Calculated properties

Cu4Zn5 (I4/mmm) was studied in DFT-r2SCAN, where its lattice constant a equals 8.147 Å, its c-axis length equals 3.440 Å, its ρ_calc equals 8.452 g cm⁻³, its ⟨dNN⟩ equals 2.556 Å, its shortest Zn nearest-neighbour distance equals 2.552 Å and its longest Zn bond length in the first coordination shell equals 2.814 Å.
Within EAM (force field), Co2Ta (Fd-3m) (+1.5% biaxial strain in the (001) plane) is found to have a ΔE vs. the undeformed cell of 4.258 meV atom⁻¹ and an average in-plane stress (tensile positive) of 3.416 GPa.
Within MACE-MPA-0+D3(BJ) (machine-learned potential), zinc-blende ZnSe (remark: without LO-TO splitting) is found to have a highest phonon wavenumber at q = 0 (without LO–TO splitting) of 205 cm-1. In the lab, it shows a highest zone-centre phonon of 205 cm⁻¹ (zinc blende, powder, 300 K, Raman scattering).
barium manganese tungstate (I4/mmm) was studied in DFT-r2SCAN (remark: not the ground state), where its magnetization M equals 0.5 μB per atom.
Within PET-OMAD-S+D3(BJ) (machine-learned potential), Rb4Te3Se (Pm) (+3% biaxial strain in the (001) plane) is found to have an average volume per atom of 34 Å³ per atom.
CuGa4AlTe8 (P-42m) (+3% uniaxial strain along [001]) was studied in Hartree-Fock, where its strong optical absorption onset E_onset at 10 μm⁻¹ equals 6.389 eV, its reflectance R at λ = 589 nm equals 14.37 %, its index of refraction at 589 nm equals 2.221, its imaginary refractive index (589 nm) equals 0.000, its index of refraction at 193 nm equals 3.019 and its imaginary refractive index (193 nm) equals 0.183.
Nb6V7 (R-3m) was studied in DFT-HSE06, where its theoretical bandgap energy equals 0.0 eV.
Ta4Ru2NiAl9 (P4mm) was studied in DFT-HSE06, where its average volume per atom equals 15 Å³ per atom.
Within DFT-PBEsol, O11SrTa4 (P6_322) (at 12 GPa) is found to have an average volume per atom of 12 Å³ per atom. In the lab, O11SrTa4 (P6322) at ambient pressure shows a volume of 13.05 Å³/atom (295 K, diffraction).
Within DFT (LDA), YScH2ClI3 (P3m1) (remark: doubtful: it includes the strain energy of another functional's geometry) is found to have a formation energy from the elements of -1.6 eV/atom.
zirconium monosulfide (P4/nmm) (+1.5% biaxial strain in the (110) plane) was studied in DFT-HSE06, where its DOS near EF (about ±0.2 eV) equals 0.494 states/eV per atom.
Within DFT-PBEsol, Mn3Si (Pm-3n) (at 2 GPa) is found to have a magnetization M of 0.4 μB per atom.
In7N3Sb2As2 (P1) (at 1.5 GPa) was studied in DFT-r2SCAN, where its average volume per atom equals 23 Å³ per atom.
Within r²SCAN+D3(BJ), MgSnO2 (I4mm) is found to have a K0 of 75 GPa.
Ag2Ca3Ir2N2Sr (Pmma) was studied in DFT-PBEsol, where its formation energy from the elements equals -0.6 eV/atom.
Ga3Te4 (C2/m) was studied in DFT-r2SCAN, where its DOS near EF (about ±0.2 eV) equals 0.233 states/eV per atom.
B2GeMgO6 (R-3) (at 8 GPa) was studied in DFT-HSE06, where its theoretical bandgap energy equals 6.9 eV.
SnTaTi2 (P4_2/mmc) (+2% biaxial strain in the (001) plane, other dimensions held) was studied in DFT-r2SCAN, where its DOS near EF (about ±0.2 eV) equals 1.602 states/eV per atom, its ΔE vs. the undeformed cell equals 14.57 meV atom⁻¹ and its average in-plane stress (tensile positive) equals 6.006 GPa.
Within SCAN+rVV10, Ge3PdRu5 (Amm2) (remark: doubtful: it includes the strain energy of another functional's geometry) is found to have a formation energy from the elements of -0.1 eV/atom.
Within MACE-MPA-0 (machine-learned potential), magnesium boron nitride (P4/mmm) (+2% biaxial strain in the (001) plane) is found to have a ΔE vs. the undeformed cell of 5.242 meV atom⁻¹ and an average in-plane stress (tensile positive) of 3.781 GPa.
Within DFT-HSE06, niobium pentoxide (C2/m) (+1.12% shear strain between [100] and [010]) is found to have an effective mass of electrons of 0.73 m_e. When Nb2O5 (α) is measured, the electron mass is 4 m_e (oxygen-deficient, n-type, Seebeck effect).
Within HISS, Cl6CsV (C2/m) is found to have a theoretical direct band gap of 2.544 eV and a ΔE relative to R-3m of 0.83 meV atom⁻¹.
Co8P8Se3Te5 (P1) (-3% biaxial strain in the (001) plane) was studied in TASK, where its theoretical direct band gap equals 0.818 eV.
Pd2AlSi (P21/c) was studied in PET-MAD-S 1.6 (machine-learned potential), where its shear modulus (VRH average) equals 60.88 GPa, its E_Hill equals 159.4 GPa, its ν (Hill average) equals 0.309, its longitudinal acoustic velocity (polycrystalline average) equals 5.465 km/s, its vt (polycrystal) equals 2.874 km/s and its θD from the mean sound velocity equals 387.2 K.